Simulation summary

Calculations on ferroelectric NaNO2 with CHGNet 0.3.0 (machine-learned potential) (remark: doubtful: it relaxed to a cell whose proportions differ from the given one's by over 8%; without LO-TO splitting) yield a highest zone-center phonon of 1275 cm-1. Experimentally, it has a highest zone-centre phonon of 1320 cm⁻¹ (ferroelectric, 298 K, nu1 internal mode, A1; only TO frequencies listed). With revPBE, we obtain for SrAl4 (I4/mmm) (+3% biaxial strain in the (110) plane, other dimensions held) a density of states within about 0.2 eV of the Fermi level of 0.277 states/eV per atom. With PBE, we obtain for NaHZnP2O7 (No. 2) ([100] axis strained uniaxially by +3%) a lattice constant a of 6.787 Å, a lattice constant b of 6.532 Å, a lattice constant c of 6.843 Å, a density of 3.167 g/cm³, a mean distance to the nearest neighbour of 1.568 Å and a shortest distance from Na to its first shell of neighbours of 2.417 Å. Calculations on Ca2OF2 (No. 65) (under 3 GPa pressure) with PBE+D3 yield an electron effective mass of 0.63 m_e. Calculations on Sc2In2AlGaN6 (No. 6) (-0.5% equibiaxial strain in (010)) with PET-MAD-S 1.6 (machine-learned potential) yield a volume of 11 Å³/atom. With r²SCAN, we obtain for HfVN2F2 (No. 6) (remark: doubtful: it includes the strain energy of another functional's geometry) a formation energy of -2.2 eV/atom. Calculations on Ti2CS2 (No. 139) with PBE+D3(BJ) yield a formation energy of -0.8 eV/atom. With MACE-MPA-0 (machine-learned potential), we obtain for Y4Pd4AlBi (No. 83) a volume of 23 Å³/atom. Calculations on LuYO3 (P3m1) (on the lattice of LaYO3) with mBJ yield a calculated band gap of 5.6 eV. Calculations on an isolated sheet of NbS2 with BLYP yield a density of states within about 0.2 eV of the Fermi level of 0.924 states/eV per atom. Calculations on Mo2SeTe3 (P-3m1) (P-3m1 order with 20% unlike pairs) with PET-MAD-S 1.6 (machine-learned potential) (remark: doubtful: it includes the strain energy of another functional's geometry) yield a formation energy of -0.4 eV/atom. With r²SCAN, we obtain for HfTiSi2O8 (No. 47) (-3% equibiaxial strain in (010)) a longest distance from Ti to its first shell of neighbours of 2.037 Å and a strain normal to the (010) plane of 1.083 %. Calculations on ZnBi2SnO6 (No. 146) ([11-20] axis strained uniaxially by +1%) with PBEsol yield an energy relative to the unstrained cell of 0.292 meV/atom and a uniaxial stress, positive in tension of 0.796 GPa. Calculations on rhombohedral BiFeO3 ([0001] axis strained uniaxially by +1%) with PBEsol yield a largest spin moment on one atom of 3.620 μB, an energy relative to the unstrained cell of 0.330 meV/atom and a uniaxial stress, positive in tension of 1.206 GPa. Experimentally, BiFeO3 (R3c) has an ordered moment of 3.9 μB (for Fe, give or take 0.2, including the spin that spreads onto neighbouring oxygen, at 5 K, by inelastic neutron scattering, on a single crystal). Calculations on PdCo2Pt3Ni2 (P4mm) with RPBE yield a density of states within about 0.2 eV of the Fermi level of 1.300 states/eV per atom, a spin polarisation near the Fermi level of -67.95 % and a largest spin moment on one atom of 1.999 μB. With vdW-DF-C09, we obtain for SnPb2CGe2 (No. 156) a volume of 25 Å³/atom. With SCAN, we obtain for La3YO6 (No. 6) (-1% equibiaxial strain in (001)) an electron effective mass of 1.21 m_e. With PBE, we obtain for LuTaO4 (No. 115) (under 4.5 GPa pressure) a calculated smallest direct gap of 2.646 eV. With LDA, we obtain for CsNS (Amm2) (remark: without LO-TO splitting) a highest zone-center phonon of 1057 cm-1. With PBEsol, we obtain for HfNiGe2Si2 (No. 5) a density of states within about 0.2 eV of the Fermi level of 0.546 states/eV per atom. Calculations on ZrWMo2S8 (Pmm2) (+2% uniaxial strain along [100]) with optB88-vdW yield a volume of 20 Å³/atom. With LDA, we obtain for Y2AlN3 (No. 71) a hole mass (harmonic mean over directions) of 0.423 m_e. With PBE, we obtain for ScBiO3 (No. 8) an electron effective mass of 0.45 m_e. With PET-OMat-S (machine-learned potential), we obtain for Na2NdBiSb (P4/nmm) a formation energy of -0.3 eV/atom. Calculations on ScPb2SbO6 (No. 44) (-0.8% equibiaxial strain in (100)) with LDA yield a calculated smallest direct gap of 2.812 eV. Calculations on Sn3C2Ge (No. 8) with PBE+D3 yield a density of states within about 0.4 eV of the Fermi level of 0.113 states/eV per atom. With PBE, we obtain for CoNiAl (No. 107) ([110] axis strained uniaxially by +1.5%) a lattice constant a of 2.869 Å, a lattice constant c of 8.519 Å, a density of 6.850 g/cm³, a mean distance to the nearest neighbour of 2.461 Å, a shortest distance from Al to its first shell of neighbours of 2.459 Å and a longest distance from Al to its first shell of neighbours of 2.480 Å. With PBEsol, we obtain for FeCoB2 (Pmn21) a volume of 8 Å³/atom. Calculations on InGaScAlO6 (No. 8) ([010] axis strained uniaxially by +3%) with r2SCANh yield a calculated band gap of 3.9 eV. With SevenNet-0+D3(BJ) (machine-learned potential), we obtain for W2Mo2Se7Te (P3m1) (+3% biaxial strain in the (0001) plane, other dimensions held) an energy relative to the unstrained cell of 24.85 meV/atom and a mean in-plane stress, positive in tension of 5.985 GPa. Calculations on zinc-blende CdTe (No. 216) (uniaxial [001] strain of +1%, laterally clamped) with PET-OMAD-S (machine-learned potential) yield an energy relative to the unstrained cell of 0.581 meV/atom and a uniaxial stress, positive in tension of 0.533 GPa. Calculations on Gd3Ag2As3 (No. 194) with PBE+U yield a largest spin moment on one atom of 6.920 μB.